DFT results

Rh2(TeO3)3 in P63/m, No. 176 by r2SCAN meta-GGA → formation energy per atom -0.92 eV per atom
(010) Nd2Ni2Sn surface in Immm, No. 71, spin-restricted by r2SCAN meta-GGA → E_vac − EF 3.77 eV
PtSn4Te2 in P-3m1, No. 164 by r2SCAN meta-GGA → K0 41 GPa
PoO(TeO3) in Pca21, No. 29 by a fit to the RPA's screening (on r2SCAN's bands) → reciprocal screening length 1.32 Å⁻¹
BaMgTaN3 in Cmcm by r2SCAN meta-GGA → cell volume per atom 14.9 Å^3/atom
Ti5Nb4Pt6B18 in P-3m1 by r2SCAN meta-GGA → formation energy per atom -0.75 eV per atom
MgTe2 in Pnnm by HSEsol → formation energy per atom -0.68 eV per atom
NaCoAl4 in Pmma, No. 51 by r2SCAN meta-GGA → density ρ 3.09 g cm⁻³, decomposition energy ΔEd (compound minus competing phases) 104 meV per atom, cohesive energy of the solid 3.51 eV per atom, Fermi-level density of states 0.49 per eV per atom
NaSc2Ti6Mo2N11 in R-3m by r2SCAN meta-GGA → cell volume per atom 10.1 Å^3/atom
Ta3N5 in Cmcm by r2SCAN meta-GGA → net spin moment 0.00 Bohr magnetons per atom
La4Mg3O9 in Cmc21, No. 36 by HSE06 hybrid DFT → calculated bandgap energy 5.07 eV
Ti8N9 in I4/mmm by r2SCAN meta-GGA → calculated bandgap energy 0.00 eV
beta-AuSe in C2/m by r2SCAN+rVV10 → cell volume per atom 23.5 Å^3/atom [experiment: volume 23.02 Å³/atom (diffraction)]
BaLaAlO4 in Pnma, No. 62 by HSE06 hybrid DFT → calculated direct gap Eg^dir 4.43 eV, calculated band gap including spin-orbit coupling 4.30 eV, density ρ 6.41 g cm⁻³, decomposition energy ΔEd (compound minus competing phases) 41 meV per atom
Cd9Te7Se2 in F222 by r2SCAN+rVV10 → K0 45 GPa
Y3Zr2Sn2Sb in P4/nmm, No. 129 by r2SCAN meta-GGA → density ρ 6.15 g cm⁻³, decomposition energy ΔEd (compound minus competing phases) 2 meV per atom, cohesive energy of the solid 4.98 eV per atom, Fermi-level density of states 0.46 per eV per atom
CdPtO2(OH)2 in C2/m, No. 12 by r2SCAN meta-GGA → formation energy per atom -0.98 eV per atom
(210) Ag2Ga2Te3Se surface in C2, No. 5 by r2SCAN+rVV10 → E_surf 0.45 J m⁻²
La2NiSi in Pmc21, No. 26 by r2SCAN meta-GGA → formation energy per atom -0.56 eV per atom
LiBe2BO4 in Pmn21, No. 31 by r2SCAN meta-GGA → formation energy per atom -2.76 eV per atom
(132) GaAl2N3 surface in Imm2, No. 44 by r2SCAN meta-GGA → E_surf 2.36 J m⁻²
Sr3IrO6 in P-31c, No. 163 by r2SCAN meta-GGA → G 35 GPa, Young's modulus 94 GPa
(0001) Zr3C2Bi2 surface in R-3m, No. 166 by r2SCAN meta-GGA (remark: on (0001), nearest to Bi) → DFT-r2SCAN reaction barrier for H2 dissociation starting from the free molecule and clean surface 2.61 eV, ETS for H2 dissociation in r2SCAN 2.61 eV
RbKTa2Te2O12 in C2221 by HSE06 hybrid DFT → calculated direct gap Eg^dir 3.95 eV, density ρ 5.73 g cm⁻³, decomposition energy ΔEd (compound minus competing phases) -1 meV per atom
Sc3HfB6 in Amm2, No. 38 by r2SCAN meta-GGA → formation energy per atom -0.80 eV per atom
BeSb2 in C2/c by r2SCAN+rVV10 → density ρ 5.41 g cm⁻³, decomposition energy ΔEd (compound minus competing phases) 7 meV per atom, cohesive energy of the solid 3.15 eV per atom
Cs2Rb6K4Na2Si4Te3F24 in R-3m, No. 166 by r2SCAN meta-GGA → density ρ 3.23 g cm⁻³, decomposition energy ΔEd (compound minus competing phases) 31 meV per atom, cohesive energy of the solid 4.24 eV per atom
(0001) HoAl3 surface in R-3m, No. 166 by r2SCAN meta-GGA → E_vac − EF 4.09 eV
(100) KSbO3-type KBiO3 surface by r2SCAN meta-GGA → IP 3.16 eV
Zn2SiO4 phase II by HSE06 hybrid DFT → calculated bandgap energy 4.74 eV [experiment: Zn2SiO4 (willemite, R-3): band gap 5.4 eV]
KTh2O2 in I4/mmm, (001) surface by r2SCAN+rVV10 → E_surf 0.37 J m⁻²
crednerite CuMnO2 by r2SCAN meta-GGA → cell volume per atom 11.4 Å^3/atom [experiment: volume 11.38 Å³/atom (diffraction)]